Computed values

* KNbO3 (Pm-3m), -2% biaxial strain in the (001) plane: PBEsol density 4.876 g cm⁻³, nearest-neighbor distance averaged over all atoms 2.126 angstrom, shortest K–neighbor distance in the first coordination shell 2.762 angstrom, maximum distance from K to its first-shell neighbors 2.802 angstrom, out-of-plane strain ε⊥ for the (001) orientation 0.786 % [experimental value: unstrained KNbO3 (cubic perovskite, Pm-3m): density = 4.634 g/cm³ (calculated from crystal structure)]
* ordered GaSe0.5S0.5 (P6_3mc), -2% uniaxial strain along [1-100]: PBE+D3(BJ) (remark: without LO-TO splitting) top zone-centre optical mode 340 cm⁻¹ [experimental value: unstrained GaSe0.5S0.5 (alloy, layered hexagonal, P63/mmc): highest zone-centre phonon = 340 cm⁻¹ (Raman spectroscopy)]